## ordered Ba$_{0.5}$Sr$_{0.5}$RuO$_{3}$ in Amm2, +0.5% (010) biaxial strain
SevenNet-l3i5 (machine-learned potential) results
elastic strain energy: 0.568 meV/atom
avg. in-plane stress (+ = tension): 1.376 GPa

## tetragonal PdO in P4$_{2}$/mmc
revPBE results
atomic volume: 13.3 Å³/atom
experiment: volume 12.23 Å³/atom (diffraction)

## BaNiO3-type BaZrSe$_{3}$
DFT-PBE results
atomic volume: 29.1 Å³/atom

## IrCoAl$_{2}$ in P4/mmm
vdW-DF-C09 results
density of states N(E) averaged over approximately E$_{F}$ ± 0.2 eV: 0.327 states/eV per atom
mean Fermi speed: 3.836 10⁵ m/s
spin polarization near the Fermi level: 11.89 %
max. atomic spin moment m$_{s}$: 0.206 Bohr magnetons